Computed values

1. La3SbSe3 (C2): a learned potential, harmonic, on a structure that the potential relaxed and DFT didn't frequency of the softest zone-centre optic mode with a machine-learning interatomic potential (negative when imaginary) 75 cm-1, highest Γ-point phonon frequency without LO-TO splitting (machine-learning potential) 171 cm-1, phonon ω_min over cell-doubling q (ML potential, < 0 if imaginary) 49 cm-1, imaginary soft-mode frequency from an ML potential (most negative value, 0 if none) 0 cm-1, highest phonon wavenumber calculated with a machine-learning force field 194 cm-1, first moment of the normalised phonon DOS from a machine-learned potential 121 cm-1
2. Ba4Nb2O9 (P321): a learned potential, harmonic, on a structure that the potential relaxed and DFT didn't frequency of the softest zone-centre optic mode with a machine-learning interatomic potential (negative when imaginary) 50 cm-1, highest Γ-point phonon frequency without LO-TO splitting (machine-learning potential) 818 cm-1, phonon ω_min over cell-doubling q (ML potential, < 0 if imaginary) -15 cm-1, highest phonon wavenumber calculated with a machine-learning force field 827 cm-1
3. CsXeF2(BF4) (P3m1): a learned potential, harmonic, on a structure that the potential relaxed and DFT didn't frequency of the softest zone-centre optic mode with a machine-learning interatomic potential (negative when imaginary) -17 cm-1, highest Γ-point phonon frequency without LO-TO splitting (machine-learning potential) 1142 cm-1, phonon ω_min over cell-doubling q (ML potential, < 0 if imaginary) -18 cm-1, imaginary soft-mode frequency from an ML potential (most negative value, 0 if none) -18 cm-1, highest phonon wavenumber calculated with a machine-learning force field 1166 cm-1
4. BiBeCl5 (C2/c): PET-MAD, harmonic, on a structure that the potential relaxed and DFT didn't frequency of the softest zone-centre optic mode with a machine-learning interatomic potential (negative when imaginary) 19 cm-1, highest Γ-point phonon frequency without LO-TO splitting (machine-learning potential) 613 cm-1, phonon ω_min over cell-doubling q (ML potential, < 0 if imaginary) 11 cm-1, imaginary soft-mode frequency from an ML potential (most negative value, 0 if none) 0 cm-1, highest phonon wavenumber calculated with a machine-learning force field 647 cm-1, first moment of the normalised phonon DOS from a machine-learned potential 202 cm-1
5. ZnIn2S4 (Imma), element: Zn: PET-MAD, harmonic (on a structure that the potential relaxed and DFT didn't) frequency of the softest zone-centre optic mode with a machine-learning interatomic potential (negative when imaginary) 44 cm-1, highest Γ-point phonon frequency without LO-TO splitting (machine-learning potential) 377 cm-1, phonon ω_min over cell-doubling q (ML potential, < 0 if imaginary) 41 cm-1, imaginary soft-mode frequency from an ML potential (most negative value, 0 if none) 0 cm-1, highest phonon wavenumber calculated with a machine-learning force field 381 cm-1, first moment of the normalised phonon DOS from a machine-learned potential 189 cm-1
6. Al2SiCN2 (P6_3mc): a learned potential, harmonic, on a structure that the potential relaxed and DFT didn't frequency of the softest zone-centre optic mode with a machine-learning interatomic potential (negative when imaginary) 119 cm-1, highest Γ-point phonon frequency without LO-TO splitting (machine-learning potential) 922 cm-1, phonon ω_min over cell-doubling q (ML potential, < 0 if imaginary) 67 cm-1, imaginary soft-mode frequency from an ML potential (most negative value, 0 if none) 0 cm-1, highest phonon wavenumber calculated with a machine-learning force field 1004 cm-1, first moment of the normalised phonon DOS from a machine-learned potential 558 cm-1
7. Rb7V2F11 (I4/mmm): PET-OMat, harmonic (on a structure that the potential relaxed and DFT didn't) frequency of the softest zone-centre optic mode with a machine-learning interatomic potential (negative when imaginary) 25 cm-1, highest Γ-point phonon frequency without LO-TO splitting (machine-learning potential) 462 cm-1, phonon ω_min over cell-doubling q (ML potential, < 0 if imaginary) 12 cm-1, imaginary soft-mode frequency from an ML potential (most negative value, 0 if none) 0 cm-1, highest phonon wavenumber calculated with a machine-learning force field 506 cm-1, first moment of the normalised phonon DOS from a machine-learned potential 164 cm-1
8. Ca2La2Cu4O9 (C2/m): a learned potential, harmonic, on a structure that the potential relaxed and DFT didn't frequency of the softest zone-centre optic mode with a machine-learning interatomic potential (negative when imaginary) 69 cm-1, highest Γ-point phonon frequency without LO-TO splitting (machine-learning potential) 616 cm-1, phonon ω_min over cell-doubling q (ML potential, < 0 if imaginary) 41 cm-1, imaginary soft-mode frequency from an ML potential (most negative value, 0 if none) 0 cm-1, highest phonon wavenumber calculated with a machine-learning force field 627 cm-1, first moment of the normalised phonon DOS from a machine-learned potential 298 cm-1
9. WCo5P3 (Amm2): a learned potential, harmonic, on a structure that the potential relaxed and DFT didn't frequency of the softest zone-centre optic mode with a machine-learning interatomic potential (negative when imaginary) 107 cm-1, highest Γ-point phonon frequency without LO-TO splitting (machine-learning potential) 494 cm-1, phonon ω_min over cell-doubling q (ML potential, < 0 if imaginary) 62 cm-1, imaginary soft-mode frequency from an ML potential (most negative value, 0 if none) 0 cm-1, highest phonon wavenumber calculated with a machine-learning force field 494 cm-1, first moment of the normalised phonon DOS from a machine-learned potential 246 cm-1
10. CsTl4F5 (P-1): PET-MAD, harmonic (on a structure that the potential relaxed and DFT didn't) frequency of the softest zone-centre optic mode with a machine-learning interatomic potential (negative when imaginary) 24 cm-1, highest Γ-point phonon frequency without LO-TO splitting (machine-learning potential) 268 cm-1, phonon ω_min over cell-doubling q (ML potential, < 0 if imaginary) 12 cm-1, imaginary soft-mode frequency from an ML potential (most negative value, 0 if none) 0 cm-1, highest phonon wavenumber calculated with a machine-learning force field 289 cm-1, first moment of the normalised phonon DOS from a machine-learned potential 107 cm-1
11. SrCoTe2O6 (P2_1/c): PET-OMat, harmonic (on a structure that the potential relaxed and DFT didn't) frequency of the softest zone-centre optic mode with a machine-learning interatomic potential (negative when imaginary) -23 cm-1, highest Γ-point phonon frequency without LO-TO splitting (machine-learning potential) 699 cm-1, phonon ω_min over cell-doubling q (ML potential, < 0 if imaginary) -12 cm-1, imaginary soft-mode frequency from an ML potential (most negative value, 0 if none) -23 cm-1, highest phonon wavenumber calculated with a machine-learning force field 712 cm-1
12. NaNbOBr4 (P1): PET-MAD, harmonic (on a structure that the potential relaxed and DFT didn't) frequency of the softest zone-centre optic mode with a machine-learning interatomic potential (negative when imaginary) 47 cm-1, highest Γ-point phonon frequency without LO-TO splitting (machine-learning potential) 716 cm-1, phonon ω_min over cell-doubling q (ML potential, < 0 if imaginary) -7 cm-1, highest phonon wavenumber calculated with a machine-learning force field 914 cm-1
13. ZrHgZn (P6_3/mmc): PET-MAD, harmonic, on a structure that the potential relaxed and DFT didn't frequency of the softest zone-centre optic mode with a machine-learning interatomic potential (negative when imaginary) -33 cm-1, highest Γ-point phonon frequency without LO-TO splitting (machine-learning potential) 199 cm-1, phonon ω_min over cell-doubling q (ML potential, < 0 if imaginary) 16 cm-1, imaginary soft-mode frequency from an ML potential (most negative value, 0 if none) -33 cm-1, highest phonon wavenumber calculated with a machine-learning force field 218 cm-1
14. xenotime-type EuAsO4: PET-OMat, harmonic (on a structure that the potential relaxed and DFT didn't) frequency of the softest zone-centre optic mode with a machine-learning interatomic potential (negative when imaginary) 95 cm-1, highest Γ-point phonon frequency without LO-TO splitting (machine-learning potential) 800 cm-1, phonon ω_min over cell-doubling q (ML potential, < 0 if imaginary) 47 cm-1, imaginary soft-mode frequency from an ML potential (most negative value, 0 if none) 0 cm-1, highest phonon wavenumber calculated with a machine-learning force field 808 cm-1, first moment of the normalised phonon DOS from a machine-learned potential 336 cm-1; vs observed: highest zone-centre phonon 880.5 cm⁻¹ (1.5 K, Raman scattering)
15. NiC6Bi2 (R-3m): PET-MAD, harmonic (on a structure that the potential relaxed and DFT didn't) frequency of the softest zone-centre optic mode with a machine-learning interatomic potential (negative when imaginary) 34 cm-1, highest Γ-point phonon frequency without LO-TO splitting (machine-learning potential) 1558 cm-1, phonon ω_min over cell-doubling q (ML potential, < 0 if imaginary) 13 cm-1, imaginary soft-mode frequency from an ML potential (most negative value, 0 if none) 0 cm-1, highest phonon wavenumber calculated with a machine-learning force field 1593 cm-1, first moment of the normalised phonon DOS from a machine-learned potential 658 cm-1
16. LiAlS2 (Pna21): a learned potential, harmonic, on a structure that the potential relaxed and DFT didn't frequency of the softest zone-centre optic mode with a machine-learning interatomic potential (negative when imaginary) 98 cm-1, highest Γ-point phonon frequency without LO-TO splitting (machine-learning potential) 485 cm-1, phonon ω_min over cell-doubling q (ML potential, < 0 if imaginary) 74 cm-1, imaginary soft-mode frequency from an ML potential (most negative value, 0 if none) 0 cm-1, highest phonon wavenumber calculated with a machine-learning force field 548 cm-1, first moment of the normalised phonon DOS from a machine-learned potential 298 cm-1
17. KAuBr4 (P2_1/c): a learned potential, harmonic, on a structure that the potential relaxed and DFT didn't frequency of the softest zone-centre optic mode with a machine-learning interatomic potential (negative when imaginary) 27 cm-1, highest Γ-point phonon frequency without LO-TO splitting (machine-learning potential) 265 cm-1, phonon ω_min over cell-doubling q (ML potential, < 0 if imaginary) 15 cm-1, imaginary soft-mode frequency from an ML potential (most negative value, 0 if none) 0 cm-1, highest phonon wavenumber calculated with a machine-learning force field 269 cm-1, first moment of the normalised phonon DOS from a machine-learned potential 109 cm-1
18. AlHSe (P2_1/m): PET-MAD, harmonic, on a structure that the potential relaxed and DFT didn't frequency of the softest zone-centre optic mode with a machine-learning interatomic potential (negative when imaginary) 58 cm-1, highest Γ-point phonon frequency without LO-TO splitting (machine-learning potential) 2237 cm-1, phonon ω_min over cell-doubling q (ML potential, < 0 if imaginary) 17 cm-1, imaginary soft-mode frequency from an ML potential (most negative value, 0 if none) 0 cm-1, highest phonon wavenumber calculated with a machine-learning force field 2265 cm-1, first moment of the normalised phonon DOS from a machine-learned potential 519 cm-1
19. Cs3Co2Al4F21 (C222_1): a learned potential, harmonic, on a structure that the potential relaxed and DFT didn't frequency of the softest zone-centre optic mode with a machine-learning interatomic potential (negative when imaginary) 26 cm-1, highest Γ-point phonon frequency without LO-TO splitting (machine-learning potential) 715 cm-1, phonon ω_min over cell-doubling q (ML potential, < 0 if imaginary) -34 cm-1, imaginary soft-mode frequency from an ML potential (most negative value, 0 if none) -34 cm-1, highest phonon wavenumber calculated with a machine-learning force field 726 cm-1
20. AgBaNO5 (C222_1): a learned potential, harmonic, on a structure that the potential relaxed and DFT didn't frequency of the softest zone-centre optic mode with a machine-learning interatomic potential (negative when imaginary) 25 cm-1, highest Γ-point phonon frequency without LO-TO splitting (machine-learning potential) 1443 cm-1, phonon ω_min over cell-doubling q (ML potential, < 0 if imaginary) -27 cm-1, imaginary soft-mode frequency from an ML potential (most negative value, 0 if none) -27 cm-1, highest phonon wavenumber calculated with a machine-learning force field 1491 cm-1
21. KPdNO5 (P3): a learned potential, harmonic, on a structure that the potential relaxed and DFT didn't frequency of the softest zone-centre optic mode with a machine-learning interatomic potential (negative when imaginary) -20 cm-1, highest Γ-point phonon frequency without LO-TO splitting (machine-learning potential) 1425 cm-1, phonon ω_min over cell-doubling q (ML potential, < 0 if imaginary) -20 cm-1, imaginary soft-mode frequency from an ML potential (most negative value, 0 if none) -20 cm-1, highest phonon wavenumber calculated with a machine-learning force field 1480 cm-1
22. BaTiSe3 (P6_3/mmc): a learned potential, harmonic, on a structure that the potential relaxed and DFT didn't frequency of the softest zone-centre optic mode with a machine-learning interatomic potential (negative when imaginary) -152 cm-1, highest Γ-point phonon frequency without LO-TO splitting (machine-learning potential) 362 cm-1, phonon ω_min over cell-doubling q (ML potential, < 0 if imaginary) -152 cm-1, imaginary soft-mode frequency from an ML potential (most negative value, 0 if none) -152 cm-1, highest phonon wavenumber calculated with a machine-learning force field 362 cm-1
23. CsSbF6 (P3m1): a learned potential, harmonic, on a structure that the potential relaxed and DFT didn't frequency of the softest zone-centre optic mode with a machine-learning interatomic potential (negative when imaginary) 13 cm-1, highest Γ-point phonon frequency without LO-TO splitting (machine-learning potential) 669 cm-1, phonon ω_min over cell-doubling q (ML potential, < 0 if imaginary) 11 cm-1, imaginary soft-mode frequency from an ML potential (most negative value, 0 if none) 0 cm-1, highest phonon wavenumber calculated with a machine-learning force field 701 cm-1, first moment of the normalised phonon DOS from a machine-learned potential 273 cm-1
24. KCu4Se4 (Cmmm), element: Cu: PET-MAD, harmonic (on a structure that the potential relaxed and DFT didn't) frequency of the softest zone-centre optic mode with a machine-learning interatomic potential (negative when imaginary) 74 cm-1, highest Γ-point phonon frequency without LO-TO splitting (machine-learning potential) 227 cm-1, phonon ω_min over cell-doubling q (ML potential, < 0 if imaginary) 11 cm-1, imaginary soft-mode frequency from an ML potential (most negative value, 0 if none) 0 cm-1, highest phonon wavenumber calculated with a machine-learning force field 230 cm-1, first moment of the normalised phonon DOS from a machine-learned potential 126 cm-1